First-principles data

2H delafossite AlAgO2 / TPSS / volume: 11 Å³ per atom [expt.: volume = 11.09 Å³/atom (diffraction)]
BaSbAs (Amm2) / LDA / volume: 30 Å³ per atom
SnGe8Si3 (P3m1) / HSE06 / volume: 23 Å³ per atom
monoclinic Al4Ga2N3P3 (Cm) / PET-MAD-S 1.6 (machine-learned potential) / volume: 15 Å³ per atom
orthorhombic SnZnZrCd (Pmmm) / GGA-PBEsol / volume: 19 Å³ per atom
trigonal AlZr3C2N2 (P3m1) / SG4 / volume: 14 Å³ per atom
orthorhombic Pb2Se3S (Fmm2) / r²SCAN / volume: 26 Å³ per atom
orthorhombic Rh2Ir2RuCuW2 (C222) / GGA-PBEsol / volume: 14 Å³ per atom